We ran PET-MAD-S 1.6+D3(BJ) (machine-learned potential) on wurtzite SiC (wurtzite input cell) and found that its average volume per atom is 10.3 Å3/atom. When it is measured, the volume is 10.34 Å³/atom (diffraction). When trigonal ordered MoSe0.5Te1.5 in P3m1 (-2% uniaxial deformation along [0001]) is calculated with rVV10, the average volume per atom is 24.8 Å3/atom. We ran PET-OMAD-S (machine-learned potential) on tetragonal HgCd2Se3 in I-4m2 and found that its average volume per atom is 28.4 Å3/atom. We ran r2SCAN+rVV10 on hexagonal TaN in P-62m and found that its average volume per atom is 11.4 Å3/atom. Experimentally, TaN (P-62m) has a volume of 11.34 Å³/atom (diffraction).